DFT results

1. rhombohedral ScIn3GaN5 (space group R3m, No. 160): r²SCAN formation energy per atom -0.50 eV/atom
2. rhombohedral CdZnS2 (space group R3m, No. 160): HSE06 calculated Eg^dir 2.384 eV
3. NaH3N3C3O3Cl (space group R3m), -2.25% biaxial strain in the (0001) plane: PET-OMat-S (machine-learned potential) volume 14.4 A^3/atom
4. monoclinic W5Ti3 (space group Pm, No. 6): GGA-PBEsol formation energy per atom 0.05 eV/atom
5. tetragonal Ta4FeCo (space group I422, No. 97): HSE06 (remark: without LO-TO splitting) highest optical phonon frequency at Γ 277 cm⁻¹
6. rhombohedral MgCdZnTeO6 (space group R3, No. 146): DD-RSH-CAM calculated energy band gap 5.15 eV
7. orthorhombic La3Y3MgIn2Al3 (space group Imm2, No. 44): GGA-PBEsol B0 57 GPa
8. orthorhombic ZrCl3Br (space group Pmn21, No. 31): r2SCAN+D3(BJ) volume 33.1 A^3/atom
9. baddeleyite (ZrO2), uniaxial strain ∥ [010]: -2.4%: LDA calculated energy band gap 3.64 eV [experiment: unstrained ZrO2 (P21/c): band gap 5.3 eV]
10. hexagonal Ti3AuN (space group P63/mmc, No. 194): r²SCAN volume 14.0 A^3/atom
11. rhombohedral Ir2Cu2Ni (space group R-3m, No. 166): PBEsol+SOC density of electronic states g(E) within roughly 0.2 eV on either side of the Fermi level 0.941 states/eV per atom, maximum local spin moment 0.055 μ_B, maximum on-site orbital magnetic moment (absolute value) 0.007 μ_B
12. monoclinic Sb4SeTe5 (space group C2/m, No. 12): r²SCAN density of electronic states g(E) within roughly 0.2 eV on either side of the Fermi level 0.193 states/eV per atom
13. monoclinic Sr2Au2HfSe5 (space group C2/m, No. 12): GGA-PBEsol density 7.677 g/cm3, mean nearest-neighbour (NN) spacing 2.678 Å, a 13.38 Å, lattice parameter b 4.080 Å, lattice parameter c 10.04 Å, β (conventional cell) 115.6 °
14. YPd2Sn (space group Fm-3m): GGA-PBEsol frequency of the lowest Γ-point optical mode (negative values denote imaginary frequencies) 66.06 cm⁻¹
15. cubic IrSi2 (space group Fm-3m, No. 225): r²SCAN density 9.021 g/cm3, mean nearest-neighbour (NN) spacing 2.458 Å, a 5.676 Å, average of the 8 shortest interatomic distances from the Ir site 2.458 Å
16. 4H-SiC, (10-10)-plane biaxial strain: -0.5%: GFN1-xTB (tight binding) strain energy per atom 0.812 meV/atom, mean in-plane stress (negative in compression) -2.305 GPa